Calculated properties

| crystal | space group | case | theory | computed VBM–CBM gap [eV] | expt. |
|---|---|---|---|---|---|
| LaLu3O6 | #31 | +2% biaxial strain parallel to (100), zero out-of-plane strain | r2SCANh | 3.8 | - |
| nitrogen | #15 | at p = 8 GPa | HISS | 9.6 | N2 (Pa-3): optical gap 8.5 eV (film, 6 K, VUV absorption) |
| GeBiTe3 | #148 | uniaxially strained by +4.5% along [1-100] | DFT-r2SCAN | 0.5 | - |
| CsZnBiF6 | #149 | under biaxial strain of -1% in the (10-10) plane | r2SCANh | 5.8 | - |
| ordered Rb0.25K0.75NaS | #107 | - | DFT-HSE06 | 3.5 | - |
| barium hexafluorotitanate | #166 | uniaxially strained by +2.4% along [11-20] | GW (G0W0 from r2SCAN) | 8.5 | - |
| TeS | #194 | - | DFT (LDA) | 0.0 | - |
| Cd4Hg2Se2TeS3 | #5 | at p = 4 GPa | DFT-PBEsol | 0.3 | - |
| BaAgC2 | P4/mmm | - | HSE12s+SOC | 0.0 | - |
| ordered Cs0.5Rb0.5HTe | #6 | - | DFT-r2SCAN | 2.9 | - |
| CsK2In2I5 | #12 | - | DFT-HSE06 | 2.8 | - |
| B3N2P | #119 | uniaxially strained by -2.4% along [110] | DFT-PBEsol | 0.6 | - |